{"compound": "4H-ZnS", "space_group": "P63mc", "system": "+1.6% uniaxial strain along [0001]", "method": "r²SCAN", "mean transverse strain [%]": -0.382}
{"compound": "Ba2RuAgC", "space_group": "P4/mmm", "method": "MACE-MPA-0 (machine-learned potential)", "shear modulus (Hill average) [GPa]": 20.74, "Young's modulus (Hill average) [GPa]": 53.93, "elastic constant C11 [GPa]": 79.05, "elastic constant C12 [GPa]": 11.88, "elastic constant C13 [GPa]": 16.31, "elastic constant C33 [GPa]": 190.8}
{"compound": "ordered Al0.6Ga0.4P0.2As0.8", "space_group": "No. 44", "method": "r²SCAN", "lowest optical phonon at the zone centre (negative if imaginary) [cm⁻¹]": 71.03}
{"compound": "ordered Sc0.5Ga0.25Al0.25N", "space_group": "No. 123", "method": "GGA-PBEsol", "lowest optical phonon at the zone centre (negative if imaginary) [cm⁻¹]": 118.8}
{"compound": "NH4I", "space_group": "No. 44", "method": "PET-MAD-S 1.6 (machine-learned potential)", "volume [Å³/atom]": 16}
{"compound": "PdPt3Zn4", "space_group": "No. 123", "method": "HSE", "density of states within about 0.2 eV of the Fermi level [states/eV per atom]": 0.161}
{"compound": "Ta7NbPt4", "space_group": "I4mm", "method": "RPA@r2SCAN", "energy of mixing from Nb2Pt and Ta2Pt in the P4/nmm structure [meV/atom]": 2.026}
{"compound": "Cs3SeO4F", "space_group": "No. 215", "method": "mBJ", "mean electron effective mass [m_e]": 0.95}
{"compound": "Cu6InSn", "space_group": "No. 225", "system": "using the Ag6InSn cell parameters", "method": "MS2", "density of states within about 0.2 eV of the Fermi level [states/eV per atom]": 0.360}
{"compound": "Ga2AlP2Sb", "space_group": "No. 119", "system": "at a pressure of 4.5 GPa", "method": "r²SCAN", "lowest optical phonon at the zone centre (negative if imaginary) [cm⁻¹]": 63.45, "mean lattice thermal conductivity at 300 K [W/(m K)]": 25.21, "lattice thermal conductivity across the c axis at 300 K [W/(m K)]": 29.12, "mean lattice thermal conductivity at 300 K with a single isotope of each element [W/(m K)]": 25.74}
{"compound": "CaMg2Bi2", "space_group": "P-3m1", "method": "LDA", "formation energy [eV/atom]": -0.6}
{"compound": "Lu2CuAu", "space_group": "No. 225", "method": "vdW-DF-C09", "lowest optical phonon at the zone centre (negative if imaginary) [cm⁻¹]": 81.62}
{"compound": "ordered Hf0.5Ti0.5IrCuGa", "space_group": "No. 115", "method": "LDA", "remark": "doubtful: it includes the strain energy of another functional's geometry", "formation energy [eV/atom]": -0.5}
{"compound": "CaNb2O6", "space_group": "C2/m", "method": "PET-OMat-S+D3(BJ) (machine-learned potential)", "volume [Å³/atom]": 14, "measured": "CaNb2O6 (Pbcn): volume = 12.41 Å³/atom (diffraction)"}
{"compound": "LiPtIn2", "space_group": "Fm-3m", "method": "GGA-PBEsol", "elastic constant C44 [GPa]": 62.39, "Poisson's ratio (Hill average)": 0.341, "longitudinal speed of sound in a polycrystal [km/s]": 3.757, "transverse speed of sound in a polycrystal [km/s]": 1.847, "elastic Debye temperature [K]": 239.0}
{"compound": "Ag5Al", "space_group": "No. 123", "system": "uniaxial strain ∥ [100]: -0.75%", "method": "HSE", "lowest optical phonon at the zone centre (negative if imaginary) [cm⁻¹]": 56.77}
{"compound": "Ag2ZnPbTe4", "space_group": "No. 82", "method": "r²SCAN", "remark": "without LO-TO splitting", "highest zone-center phonon frequency [cm-1]": 169}
{"compound": "NiAlGe", "space_group": "No. 216", "system": "uniaxial strain ∥ [110]: +0.8%", "method": "r2SCAN+SOC", "calculated band gap [eV]": 0.0}
{"compound": "ordered K2NaAs0.5Sb0.5", "space_group": "No. 187", "method": "r²SCAN", "hole mass (harmonic mean over directions) [m_e]": 0.723}
{"compound": "AsP5", "space_group": "No. 8", "method": "r2SCANh", "calculated band gap [eV]": 0.7}
{"compound": "AgInGeSe4", "space_group": "No. 82", "system": "uniaxial strain ∥ [001]: +1%", "method": "r2SCAN+D3(BJ)", "volume [Å³/atom]": 26}
{"compound": "PtZn2Ga", "space_group": "P4/mmm", "method": "HSE", "formation energy [eV/atom]": -0.4}
{"compound": "Ba2AuAs", "space_group": "R-3m", "method": "PET-MAD-S 1.6+D3(BJ) (machine-learned potential)", "lowest optical phonon at the zone centre (negative if imaginary) [cm⁻¹]": 57.51}
{"compound": "orthorhombic Sb2Se3", "space_group": "Pnma", "system": "+2% uniaxial strain along [001], other dimensions held", "method": "HSE06+D3", "remark": "without LO-TO splitting", "highest zone-center phonon frequency [cm-1]": 243, "measured": "unstrained Sb2Se3 (orthorhombic Pbnm, Pnma): highest zone-centre phonon = 213.3 cm⁻¹ (single crystal, Raman spectroscopy)"}
{"compound": "D019 Sc3In", "method": "GGA-PBEsol", "remark": "doubtful", "resistivity from phonons at 300 K (in the basal plane) [μΩ cm]": 109.6, "resistivity from phonons at 300 K (along c) [μΩ cm]": 119.5, "electron-phonon coupling constant λ": 0.732, "electrons' mean free path at 300 K [nm]": 1.411}
{"compound": "CuIn3P2S2", "space_group": "No. 115", "method": "r2SCAN+D3(BJ)-ATM", "volume [Å³/atom]": 23}
{"compound": "Mg5NiO6", "space_group": "No. 12", "method": "PET-OMat-S (machine-learned potential)", "remark": "without LO-TO splitting", "highest zone-center phonon frequency [cm-1]": 548}
{"compound": "Pd2In", "space_group": "No. 227", "method": "LDA", "density of states within about 0.2 eV of the Fermi level [states/eV per atom]": 0.699}
{"compound": "Pt2Cd", "space_group": "No. 164", "method": "HSE12", "calculated band gap [eV]": 0.0}
{"compound": "ordered Mg0.2Cd0.4Zn0.4O", "space_group": "No. 160", "system": "(10-10) plane strained biaxially by +2%", "method": "HSE", "lowest optical phonon at the zone centre (negative if imaginary) [cm⁻¹]": 38.50}
{"compound": "PtCl3I", "space_group": "C2/m", "method": "r2SCAN+D3(BJ)", "formation energy [eV/atom]": -0.6}
{"compound": "Zr2Au4ZnAl", "space_group": "No. 164", "method": "r²SCAN", "volume [Å³/atom]": 18}